Computed values

As measured, In0.5Ga0.5N (alloy, wurtzite, P63mc) has a band gap of 1.75 eV (film, 295 K, optical absorption). With PBE0@PBE, we obtain for the (110) surface of InGaN2 (space group I-42d) (6.8 Å film) a calculated smallest direct gap of 2.432 eV.
Calculations on Sn substituting for Si (next to 5 Si, 1 Ta and 4 W) in TaW3Si8 (space group Cmmm) (1 in 24) with LDA yield a density of states within about 0.4 eV of the Fermi level of 0.236 states/eV per atom.
Measurements on bulk ZnO (adamantine, P63mc) find a band gap of 3.3 eV (300 K). Calculations on the wurtzite zinc monoxide(10-10) surface (space group P6_3mc, hexagonal) (slab thickness = 5.6 Å) with PBE+rVV10L yield a calculated smallest direct gap of 1.266 eV.
Calculations on In2CO (space group R3m) with r2SCAN yield a calculated band gap of 0.00 eV.